{"compound": "CsKHCl", "space_group": "P4mm, No. 99", "method": "optB88-vdW", "calculated bandgap [eV]": 2.89}
{"compound": "thortveitite-type Cd₂As₂O₇", "system": "-0.75% biaxial strain in the (001) plane", "method": "DFT-PBE", "volume per atom [Å3/atom]": 14.4, "observed": "unstrained Cd2As2O7 (C2/m): volume = 13.55 Å³/atom (293 K, diffraction)"}
{"compound": "SiGe", "space_group": "Cm", "system": "at 1 GPa", "method": "PBEsol0", "calculated bandgap [eV]": 1.60, "observed": "Si0.5Ge0.5 (alloy, amorphous): optical gap = 1.43 eV (film, hydrogenated a-Si,Ge:H, about 50 at.% Ge, magnetron sputtered, Tauc plot)"}
{"compound": "MnFePtCo₉", "space_group": "P3m1, No. 156", "method": "DFT-PBEsol", "crystal density [g/cm³]": 10.53, "average nearest-neighbor distance [Å]": 2.469, "unit cell dimension a [Å]": 4.994, "length of lattice vector c [Å]": 6.108, "avg. NN distance at the Co site (12 neighbors) [Å]": 2.496}
{"compound": "TiO₂", "space_group": "Fm3̄m, No. 225", "system": "on the lattice of ZrO2", "method": "DFT-r2SCAN", "calculated bandgap [eV]": 1.31, "observed": "unstrained TiO2 (phase not stated): band gap = 3.1 eV (298 K)"}
{"compound": "PtCd2", "space_group": "Fm-3m", "system": "on the lattice of PtGa2", "method": "DFT-PBEsol", "average nearest-neighbor distance [Å]": 2.564, "avg. NN distance at the Cd site (4 neighbors) [Å]": 2.564}
{"compound": "YAl₂Si₂", "space_group": "P3̄m1, No. 164", "method": "SevenNet-0 (machine-learned potential)", "volume per atom [Å3/atom]": 20.2, "observed": "volume = 20.06 Å³/atom (diffraction)"}
{"compound": "SrSi2", "space_group": "P-3m1", "method": "DFT-PBE", "remark": "doubtful", "mean Fermi speed [10⁵ m/s]": 6.212}
{"compound": "HfTaC₂", "space_group": "Cm, No. 8", "method": "DFT-r2SCAN", "calculated bandgap [eV]": 0.00}
{"compound": "Ca₂Ge", "space_group": "Pnma, No. 62", "system": "-1.5% biaxial strain in the (001) plane, other dimensions held", "method": "HSE06@PBE", "calculated bandgap [eV]": 0.78}
{"compound": "AgSr2CBr", "space_group": "P4/mmm", "method": "PET-OMAD-S (machine-learned potential)", "lowest zone-center optical phonon frequency (negative if imaginary) [1/cm]": 31.85}
{"compound": "D019 MoCo₃", "method": "DFT-PBE", "unit cell dimension a [Å]": 5.103, "length of lattice vector c [Å]": 4.084, "crystal density [g/cm³]": 9.835, "average nearest-neighbor distance [Å]": 2.497, "observed": "a = 5.125, c = 4.113 Å (quoted from experiment)"}
{"compound": "GaAlPSb", "space_group": "Pmm2, No. 25", "method": "DFT-PBEsol", "remark": "doubtful: the gap is so narrow that the bands may be inverted", "harmonic average of the effective mass of holes over crystal directions [m0]": 0.152}
{"compound": "HfZrSe₄", "system": "two-dimensional structure", "method": "DFT (LDA)", "ionization potential (IP) [eV]": 5.67}
{"compound": "InAlPAs", "space_group": "R3m, No. 160", "system": "+4.5% shear strain between [1-100] and [0001]", "method": "GLLB-SC", "calculated minimum direct energy gap [eV]": 1.464}
{"compound": "GeHg2SnO5", "space_group": "P3m1", "method": "MS2", "remark": "doubtful: it includes the strain energy of another functional's geometry", "E_form [eV atom⁻¹]": -1.01}
{"compound": "corundum-type Ga₂O₃", "system": "-2% uniaxial strain along [0001]", "method": "HSE06@PBE", "calculated bandgap [eV]": 4.48, "observed": "unstrained Ga2O3 (α, corundum, R-3c): band gap = 5.1 eV"}
{"compound": "LiAg₃", "space_group": "P6₃/mmc, No. 194", "method": "DFT-PBE", "volume per atom [Å3/atom]": 17.2}
{"compound": "MgLuIn₃Tl₃", "space_group": "P4̄m2, No. 115", "system": "+1% biaxial strain in the (001) plane, other dimensions held", "method": "PET-OMat-S (machine-learned potential)", "energy difference ΔE with respect to the unstrained lattice [meV/atom]": 1.399, "average in-plane stress (tensile positive) [GPa]": 0.812}
{"compound": "Cu2MgMn3O8", "space_group": "R-3m", "method": "DFT-PBE", "remark": "doubtful: the gap is so narrow that the bands may be inverted", "harmonic average of the effective mass of holes over crystal directions [m0]": 1.060}
{"compound": "ZrSnS4", "system": "sheet, +3% uniaxial strain in its plane, at right angles to a shortest lattice vector", "method": "PET-MAD-S 1.6+D3(BJ) (machine-learned potential)", "energy difference ΔE with respect to the unstrained lattice [meV/atom]": 6.181, "in-plane uniaxial stress (+ tensile, − compressive) [N/m]": 1.708}
{"compound": "C15 NbCr₂", "space_group": "Fd3̄m, No. 227", "system": "-2% biaxial strain in the (111) plane", "method": "DFT-PBE", "DOS within ~0.2 eV of EF [states/eV per atom]": 1.067, "energy difference ΔE with respect to the unstrained lattice [meV/atom]": 12.11, "average in-plane stress (tensile positive) [GPa]": -6.864}
{"compound": "rhombohedral Sb", "system": "-2.25% uniaxial strain along [1-100]", "method": "SevenNet-l3i5 (machine-learned potential)", "lowest zone-center optical phonon frequency (negative if imaginary) [1/cm]": 94.98}
{"compound": "SnSi₃O₈", "space_group": "C2, No. 5", "system": "+2% biaxial strain in the (001) plane", "method": "rigid-ion Morse (force field)", "energy difference ΔE with respect to the unstrained lattice [meV/atom]": 1.117, "average in-plane stress (tensile positive) [GPa]": 0.565}